* Bi2WO6 (Aea2): PBEsol (remark: without LO-TO splitting) highest zone-center phonon 970 cm-1 [lab value: Bi2WO6 (orthorhombic Aurivillius, Pca21): highest zone-centre phonon 816 cm⁻¹ (powder, 300 K, Raman)]
* ordered HgS0.4Se0.2Te0.4 (C2/m), lattice parameters set to Sn5S2SeTe2 values: PBEsol (remark: without LO-TO splitting) highest zone-center phonon 199 cm-1
* ordered CsSr0.5Ca0.5Cl3 (Fm-3m): HSE06 (remark: without LO-TO splitting) highest zone-center phonon 262 cm-1
* CsNaOsO4 (I-4): HISS+SOC (remark: without LO-TO splitting) highest zone-center phonon 960 cm-1
* HfTa2N (P4/nmm): PBEsol (remark: without LO-TO splitting) highest zone-center phonon 580 cm-1
* La2Au3Ga (Pmm2), lattice parameters set to Sr2Au3Ga values: HSE06 (remark: without LO-TO splitting) highest zone-center phonon 193 cm-1
* ordered PbSnSeS0.5Te0.5 (Cm), (001)-plane biaxial strain: +2%: PET-OMat-S (machine-learned potential) (remark: without LO-TO splitting) highest zone-center phonon 162 cm-1
* Mg2ScSn (P4/mmm), (001)-plane biaxial strain: +1.2%: HSE06 (remark: without LO-TO splitting) highest zone-center phonon 269 cm-1
* ordered Hg0.8Zn0.2Se0.4Te0.6 (R3m), (11-20)-plane biaxial strain: -3%: PET-OMat-S+D3(BJ) (machine-learned potential) (remark: without LO-TO splitting) highest zone-center phonon 188 cm-1
* RbAg2CuS2 (I4/mmm), lattice parameters set to RbNa2CuS2 values: r2SCAN (remark: without LO-TO splitting) highest zone-center phonon 374 cm-1
* AgCu2Al4 (I4/mmm): PBEsol (remark: without LO-TO splitting) highest zone-center phonon 360 cm-1
* KBeN (Cmce): r2SCAN (remark: without LO-TO splitting) highest zone-center phonon 886 cm-1